compound  space group  case  functional  result  experiment
AlBAs2  P-4m2  -  PBEsol  highest Γ-point phonon frequency of the simulation cell 605.5 cm-1  -
AuCu3-type LaSn₃  -  -  PBEsol  formation energy from the elements -0.66 eV/atom  formation enthalpy = -60.6 kcal/mol, or -0.657 eV/atom (AuCu3 type)
HfMoCO  P3m1  on the lattice of HfMoCN  PBEsol  phonon resistivity ρph perpendicular to c at T = 300 K 42.22 μΩ·cm; c-axis ρe-ph at 300 K 386.7 μΩ·cm; electron-phonon coupling strength λ 0.424; conduction-electron mean free path at 300 K 3.854 nm  -
hexagonal diamond Si  P6₃/mmc  +2% biaxial strain in the (0001) plane  r2SCAN  strain energy per atom 11.73 meV/atom; avg. in-plane stress (+ = tension) 4.521 GPa  -
SnSi3C4  P-43m  -  PBEsol  static dielectric constant κ 11.6  -
ordered Sc₀.₅Al₀.₅N  C2/m  -  PBEsol  speed of sound (shear waves, polycrystal) 4.767 km s⁻¹; Debye temperature ΘD from the average sound velocity 703.8 K  -
NaSbTe₂  R3̄m  -  PBEsol  compression modulus 31 GPa  -
antifluorite Rh₂P  -  -  PBEsol  volume 13.8 Å³ per atom  volume = 13.90 Å³/atom (diffraction)
ordered In₀.₇₅Ga₀.₂₅P  P4̄3m  -  WC  effective mass of electrons 0.07 mₑ  -
1T-SnSSe  -  +1% biaxial strain in the (0001) plane  HSE06  theoretical energy gap 1.41 eV  SnSSe (alloy, P-3m1): band gap = 1.59 eV (nanostructure, diffuse reflectance)
niobium vanadium nitride NbVN₂  P6̄m2  -  rVV10  near-Fermi-level density of states (DOS, window half-width ≈ 0.2 eV) 0.144 states/eV per atom  -
WAlB MAB phase  -  -  rev-vdW-DF2  near-Fermi-level density of states (DOS, window half-width ≈ 0.2 eV) 0.202 states/eV per atom  -